Computed values

| crystal | space group | case | method | remark | theoretical lowest direct bandgap [eV] | measured |
|---|---|---|---|---|---|---|
| Al5As2P3 | R3m | (11-20) face, 7.9 Å thick film | TPSS | - | 1.530 | - |
| MgZn2O3 (magnesium zinc oxide) | P3m1 | (11-20) face, 4.8 Å thick film | DFT-PBEsol | - | 1.965 | MgZn2O3 (alloy, P63mc): band gap = 3.99 eV (film, optical transmission) |
| Zn2SSe | P63mc | (10-10) surface, 16.8 Å film | DFT (LDA) | - | 1.419 | - |
| zinc-blende tantalum monocarbide | - | (110) face, 6.8 Å thick film | DFT-r2SCAN | - | 0.330 | - |
| zinc-blende indium(III) phosphide | F-43m | (110) face, 12.6 Å thick film | PBE0@PBE | - | 2.214 | bulk InP (zincblende, F-43m): band gap = 1.34 eV (300 K, direct) |
| Li2O6SbTa | R-3 | (11-20) face, 7.8 Å thick film | HSE06@PBE | - | 3.821 | - |
| Mg2Si | Fm-3m | - | RPBE | - | 2.025 | smallest direct gap = 2.1 eV (fluorite, Γ15 to Γ1 transition, from optical spectra) |
| Pb2SSe | R-3m | (11-20) face, 8.5 Å thick film | DFT-r2SCAN | - | 1.510 | bulk PbS0.5Se0.5 (alloy, Fm-3m): band gap = 0.33 eV (300 K) |
| orthorhombic zinc dichloride | - | (100) face, 12.8 Å thick film | HSE06@PBE | - | 4.729 | - |
| indium(I) chloride (InCl) | - | (001)-oriented film, t ≈ 9 Å, outermost In atoms replaced with Li | DFT-HSE06 | - | 3.367 | - |
| GeSi3 | R3m | (11-20) face, H-terminated 3.9 Å slab | HSE06@PBE | - | 2.838 | - |
| Li9Bi2Sb (lithium bismuth antimonide) | Immm | - | HSE06@PBE | - | 1.055 | - |
| MoSSe | Cm | 2D sheet, N = 2 layers | rev-vdW-DF2 | - | 1.432 | - |
| rock-salt lead(II) selenide | - | (001) face, 9.2 Å thick film | HSE06@PBE | - | 1.244 | bulk PbSe (rocksalt, Fm-3m): smallest direct gap = 0.29 eV (300 K, direct) |
| RbBiO2 (rubidium bismuth oxide) | C2/c | (001) face, 5.0 Å thick film | r2SCAN+D3(BJ) | - | 2.669 | - |
| wurtzite AlN | P63mc | (11-20) surface, 9.4 Å film | DFT-HSE06 | - | 4.167 | bulk AlN (wurtzite, P63mc): band gap = 6.2 eV (298 K) |
| tetragonal zirconium dioxide | - | (100) face, 3.6 Å thick film | PBE0@PBE | - | 6.231 | ZrO2 (tetragonal, P42/nmc): smallest direct gap = 5.87 eV (film, nanostructure, 5 nm layers in Al2O3 nanolaminate, Al2O3 absorption subtracted, optical transmission and reflection) |
| silver diphosphide (AgP2) | P21/c | (001) face, 18.1 Å thick film | HSE06@PBE | - | 0.865 | - |
| Al4AsP3 | Cm | (010) face, 9.8 Å thick film | DFT-PBEsol | - | 1.096 | - |
| cubic gallium(III) phosphide | - | (110) face, 11.5 Å thick film | DFT (LDA) | - | 1.663 | bulk GaP (F-43m): smallest direct gap = 2.77 eV (298 K, spectroscopic ellipsometry) |
| silver perrhenate (AgReO4) | I41/a | - | DFT-PBEsol | - | 1.981 | - |
| wurtzite magnesium sulphide | P63mc | (10-10) face, 7.0 Å thick film | HSE06@PBE | - | 4.387 | - |
| GaAl2P3 | Cc | (010) surface, 17.5 Å film | HSE06@PBE | - | 2.354 | - |
| LiCuO | I4/mmm | (110) surface, 18.1 Å film | DFT-PBEsol | - | 1.617 | - |
| K2HgO2 (potassium mercury oxide) | I4/mmm | (100) face, 5.8 Å thick film | HSE06@PBE | - | 1.911 | - |
| Li4AlTaO6 (lithium aluminum tantalum oxide) | Amm2 | (010) face, 5.2 Å thick film | HSE06@PBE | - | 5.299 | - |
| IPZn2 | P3m1 | (11-20) face, 4.0 Å thick film | HSE06@PBE | - | 4.003 | - |
| AsP2Sb | P1 | 2D sheet, N = 2 layers | DFT (LDA) | doubtful: the gap is so narrow that the bands may be crossed or inverted | 0.201 | - |
| GeO4Si | C2 | (001) face, 19.0 Å thick film | HSE06@PBE | - | 5.070 | - |
| GaInSSe | Cm | - | HSE06@PBE | - | 1.550 | - |
| akimotoite (magnesium metasilicate) | R-3 | (0001) face, 18.3 Å thick film | PBE+D3(BJ) | - | 4.635 | bulk MgSiO3 (enstatite, Pbca): band gap = 8.8 eV (300 K, normal-incidence specular reflectance) |
| zinc-blende cadmium selenide | F-43m | (110) face, 11.0 Å thick film | HSE06@PBE | - | 1.913 | bulk CdSe (sphalerite, F-43m): band gap = 1.7 eV (300 K, direct) |